[PET-OMat-S (machine-learned potential)] GaAu₃Ca₂ [#25], in the Ba₂Au₃Ga lattice: softest optical mode frequency at q = 0 (negative if unstable) = 18.65 cm⁻¹
[PET-OMat-S (machine-learned potential)] CdAgNaSiTe₄ [#82]: volume = 34 Å³/atom
[SevenNet-l3i5 (machine-learned potential)] BaLaAl2O6 [Fm-3m]: softest optical mode frequency at q = 0 (negative if unstable) = 52.00 cm⁻¹
[MACE-MPA-0 (machine-learned potential)] TaNb3AsBi3 [Pmm2], -2.4% uniaxial strain along [010]: softest optical mode frequency at q = 0 (negative if unstable) = 26.32 cm⁻¹
[SCAN] beta-mercury sulfide [#216], under uniaxial strain of -0.5% in the [001] direction: volume = 26 Å³/atom [experiment: unstrained HgS (F-43m): volume 25.05 Å³/atom (diffraction)]
[PET-MAD-S 1.6 (machine-learned potential)] Mg2Zn2STe3 [Pmm2]: volume = 28 Å³/atom
[DFT (r2SCAN)] chalcopyrite silver aluminum sulfide, under biaxial strain of +1.2% in the (110) plane: (110) out-of-plane strain = -1.133 %
[DFT (r2SCAN)] A15 GaNb₃ [#223]: calculated band gap = 0.0 eV [experiment: band gap 0 eV (a metal, no gap)]
[AM05+SOC] LaAlSn [P-6m2]: density of states within about 0.2 eV of the Fermi energy = 0.212 states/eV per atom
[DFT (r2SCAN)] Al₅Co₄Ru [#123]: density of states within about 0.2 eV of the Fermi energy = 0.302 states/eV per atom
[revTPSS] ZrTiMo2Si2 [P4mm]: volume = 16 Å³/atom
[HSEsol] ordered Sc₀.₅In₀.₅WN₃ [#6], -3% (100) biaxial strain, out-of-plane dimension fixed: softest optical mode frequency at q = 0 (negative if unstable) = 53.90 cm⁻¹
[DFT (r2SCAN)] AuYC₂ [#38]: volume = 15 Å³/atom
[DFT (r2SCAN)] Sr2Zn3Ge [R-3m]: volume = 22 Å³/atom
[SevenNet-l3i5 (machine-learned potential)] Na2Ga2SeTe3 [C2]: enthalpy of formation = -0.7 eV/atom
[hybrid DFT (HSE06)] BeCdGeO4 [I-4]: calculated band gap = 4.3 eV
[DFT (r2SCAN)] LuAlTa2O8 [Imm2]: volume = 12 Å³/atom
[DFT (r2SCAN)] PdPtNi₂V₂ [#25]: volume = 13 Å³/atom
[DFT (PBEsol)] Al₃AsSb₂ [#156], -2.4% (0001) biaxial strain, out-of-plane dimension fixed: E_strain = 14.73 meV per atom, average in-plane stress (σxx + σyy)/2 (tensile > 0) = -3.761 GPa
[DFT (PBEsol)] ordered Mg₀.₅Zn₀.₅O [#164]: volume = 10 Å³/atom
[hybrid DFT (HSE06)] HfSr₂Te₄ [#55]: calculated band gap = 1.1 eV
[PET-MAD-S 1.6 (machine-learned potential)] Rb2MgCl4 [I4/mmm]: enthalpy of formation = -2.3 eV/atom
[hybrid DFT (HSE06)] RbCl₂ [#139]: length of lattice vector a = 4.628 Å, lattice parameter c = 21.71 Å, density = 2.234 g/cm^3, average distance from each atom to its closest neighbor = 2.746 Å
[PET-OMAD-S (machine-learned potential)] Al₃AgBa [#107]: polycrystalline shear modulus in the Voigt-Reuss-Hill approximation = 29.37 GPa, Young's modulus (Voigt–Reuss–Hill average) = 74.90 GPa, C11 = 95.29 GPa, C12 = 24.22 GPa, C13 = 46.34 GPa, C33 = 74.90 GPa
[evGW@r2SCAN] Sb₂SSeTe [#11]: calculated band gap = 0.4 eV
[hybrid DFT (HSE06)] ReSTe [#216]: calculated band gap = 0.5 eV
[DFT (r2SCAN)] 6H-SiC [P63mc], +2.4% biaxial strain in the (0001) plane: length of lattice vector a = 3.151 Å, lattice parameter c = 15.04 Å, density = 3.087 g/cm^3, average distance from each atom to its closest neighbor = 1.893 Å, shortest C–neighbor distance in the first coordination shell = 1.891 Å, longest C–neighbour distance in the first coordination sphere = 1.922 Å [experiment: unstrained SiC (6H, P63mc): a = 3.081, c = 15.17 Å (298 K), density 3210 kg/m³, or 3.21 g/cm³ (300 K)]
[DFT (PBEsol)] In7N2P5 [R3m]: softest optical mode frequency at q = 0 (negative if unstable) = 28.96 cm⁻¹
[revTPSS] AlFe₂Zr₂ [#71], under uniaxial strain of +3% in the [100] direction, other dimensions fixed: density of states within about 0.2 eV of the Fermi energy = 0.730 states/eV per atom
[DD-r2SCANH] BiSbS2Br2 [P-1]: calculated band gap = 2.4 eV
[vdW-DF-C09] Pd₃B₂ [#167]: enthalpy of formation = -0.2 eV/atom
[r2SCAN+rVV10] Ga₃Ru₄Mn [#166] (remark: not the ground state): enthalpy of formation = -0.3 eV/atom